| Compound | Space group | System | measured | Theory | Calculated energy band gap [eV] |
|---|---|---|---|---|---|
| magnesium orthosilicate (Mg2SiO4) | P-3m1 | uniaxial strain ε = +2.4% along [11-20] | unstrained Mg2SiO4 (forsterite, Pnma): optical gap = 7.5 eV (single crystal, onset of absorption, possibly excitonic, band gap may be higher, optical transmission) | vdW-DF2 | 4.46 |
| alpha-cadmium sulfate | - | at p = 4 GPa | - | r2SCAN | 4.19 |
| 2H-silver aluminate | - | uniaxial strain ε = +2.25% along [1-100] | unstrained AgAlO2 (Pna21): band gap = 2.8 eV (powder) | HSE06 | 2.87 |
| PdRu | P4/nmm | - | - | HSE06 | 0.00 |